Simulation summary

Formula  Space group  System  experiment  Functional  Remark  Result
Co2GaAl2  No. 156  (11-20) surface, slab thickness = 8.0 Å  -  DFT (PBEsol)  -  density of states within about 0.2 eV of the Fermi level 0.871 states/eV per atom
titanium monosilicide  No. 65  Ge_Si defect, 25% Ge-doped, under +1.2% (100) epitaxial strain  -  DFT (PBEsol)  -  lattice constant a 3.617 Å; lattice constant b 4.176 Å; lattice constant c 3.831 Å; mean distance from the doped site to its 12 nearest neighbours 2.743 Å; change in volume per atom 1.290 %
In2SbBi  No. 99  -  -  r2SCAN+rVV10  -  density of states within about 0.4 eV of the Fermi level 0.302 states/eV per atom
MnHg2S3  No. 119  -  -  DFT (PBEsol)  -  lattice constant a 4.031 Å; lattice constant c 17.18 Å
Ga3Al2As4Sb  R3m  (11-20) surface, 6.1 Å film  -  vdW-DF-cx  doubtful: it includes the strain energy of another functional's geometry  surface energy 0.79 J/m²
rock-salt scandium nitride  -  (001) surface, slab thickness = 9.0 Å  -  r2SCAN meta-GGA  doubtful: it includes the strain energy of another functional's geometry  surface energy 1.38 J/m²
InGa4AlN6  Cm  (010) surface, 14.7 Å film  -  DFT (PBE)  -  calculated smallest direct gap 1.594 eV
ZrTiN2Cl2  No. 10  -  -  HSEsol  -  calculated band gap 1.90 eV
LaYB4C4  No. 83  La_Y^{0} defect, relative to the pure elements, supercell of 40 atoms  -  r2SCAN meta-GGA  doubtful: it includes the strain energy of another functional's geometry  formation energy 0.22 eV
In2GaAlP4  No. 8  -  -  DFT (PBEsol)  -  lattice constant a 26.22 Å; lattice constant b 4.001 Å; lattice constant c 6.941 Å
H4CoO2Cl2  No. 12  -  ordered moment = 3.3 μB (for Co, roughly, in a ferrimagnetic phase that a magnetic field induces, by neutron diffraction, on a single crystal)  HSE06 hybrid DFT  -  calculated widest gap near the Fermi level 4.461 eV; calculated gap between filled and empty levels 4.461 eV; largest spin moment on one atom 2.707 μB
CdSn2Cl6  No. 162  -  -  r2SCAN meta-GGA  -  calculated band gap 1.94 eV